Computed values

According to SevenNet-l3i5 (machine-learned potential), As4 Bi5 Te1 in Immm has a volume of 28.8 Å³ per atom.
At the hybrid DFT (HSE06) level, orthorhombic Cr2B (ε_[100] = +3%, uniaxial) shows a volume of 9.2 Å³ per atom. When unstrained Cr2B (I4/mcm) is measured, the volume is 9.67 Å³/atom (diffraction).
According to DFT (PBEsol), ordered Zr0.5Ti0.5N in C2 (-4.5% equibiaxial strain in (010)) has a volume of 10.0 Å³ per atom.
According to DFT (r2SCAN), Ni4V2Ge5 in Ibam has a volume of 13.6 Å³ per atom.
According to DFT (r2SCAN), Hg1 Mg2 Se2 Te1 in Cmc21 has a volume of 29.3 Å³ per atom.
According to DFT (r2SCAN), Ba1 Bi4 O12 Sr1 in C2/m (+1.6% equibiaxial strain in (001)) has a volume of 17.1 Å³ per atom.
At the PET-OMat-S (machine-learned potential) level, Ba2OsP2 in I4/mmm (at 4 GPa) shows a volume of 28.9 Å³ per atom.
At the r2SCAN+rVV10 level, WTiS2Se2 in P3m1 shows a volume of 20.0 Å³ per atom.
At the EAM (force field) level, TiPt7 in P-6m2 shows a volume of 15.4 Å³ per atom.
According to rev-vdW-DF2, Ge3 Hf3 S2 Se10 in Cm has a volume of 24.5 Å³ per atom.
At the DFT (PBEsol) level, Al2 Ga3 P4 Sb1 in R3m (-0.75% equibiaxial strain in (11-20)) shows a volume of 21.6 Å³ per atom.
According to MACE-MPA-0 (machine-learned potential), Cr4 Ir4 Mn1 in Imm2 (remark: not the ground state) has a volume of 13.2 Å³ per atom.
According to DFT (r2SCAN), Ga1 Mg2 Ni1 O6 in R3 (-1% equibiaxial strain in (0001)) has a volume of 9.4 Å³ per atom.
According to MACE-MPA-0 (machine-learned potential), Mg1 O3 Ti1 in P4mm has a volume of 13.1 Å³ per atom. In experiments on Mg1 O3 Ti1 (R-3), the volume is 10.25 Å³/atom (diffraction).
At the optB86b-vdW level, Al5 Ru2 Ta1 in I4/mmm (at p = 6 GPa) shows a volume of 14.4 Å³ per atom.
According to hybrid DFT (HSE06), Ge1 Ir2 Si1 Ti2 in P21/m (at p = 8 GPa) has a volume of 14.3 Å³ per atom.
According to DFT (r2SCAN), Pd1 Si1 Te1 in Pca21 has a volume of 20.2 Å³ per atom.
At the MEAM (force field) level, Co1 Mn5 Ni1 in R3m shows a volume of 12.0 Å³ per atom.
According to WC, Hf2OCl5 in I4/mmm has a volume of 26.6 Å³ per atom.
According to DFT (PBEsol), Ag4Sn in C2/m (+2.4% biaxial strain in the (100) plane) has a volume of 18.1 Å³ per atom.
According to EAM (force field), NiAg4Al5 in P3m1 (-1% biaxial strain in the (0001) plane) (remark: doubtful: it relaxed to a cell whose proportions differ from the given one's by over 8%) has a volume of 16.2 Å³ per atom.
According to DFT (PBEsol), Co2SiGe in Cm has a volume of 12.1 Å³ per atom.
At the vdW-DF2 level, Cl3 F1 Fe1 Tl2 in Immm (remark: not the ground state) shows a volume of 26.0 Å³ per atom.
According to WC, ThCr2Si2-type BaRh2As2 has a volume of 21.0 Å³ per atom.
At the DFT (r2SCAN) level, In2 Mg1 S3 in P-3m1 shows a volume of 20.9 Å³ per atom.
At the DFT (PBEsol) level, Cs2CdSnTeSe3 in Cm shows a volume of 33.9 Å³ per atom.
According to DFT (PBEsol), Co3 Mo1 Si5 in P3m1 has a volume of 13.0 Å³ per atom.
At the r2SCAN+D3(BJ) level, nitronium nitrate (N2O5) (at p = 1 GPa) shows a volume of 11.0 Å³ per atom. As measured, N2O5 (P63/mmc) at ambient pressure has a volume of 11.89 Å³/atom (diffraction).
According to MACE-MPA-0 (machine-learned potential), Co1 Ta7 in Pm-3 has a volume of 17.3 Å³ per atom.
At the hybrid DFT (HSE06) level, Mo3 Nb2 in R-3m shows a volume of 16.3 Å³ per atom.
At the MS1 level, C2 Cd1 Si1 Ti4 in P-6m2 shows a volume of 13.9 Å³ per atom.
According to rVV10, Au1 B1 F5 in P4/n has a volume of 13.3 Å³ per atom.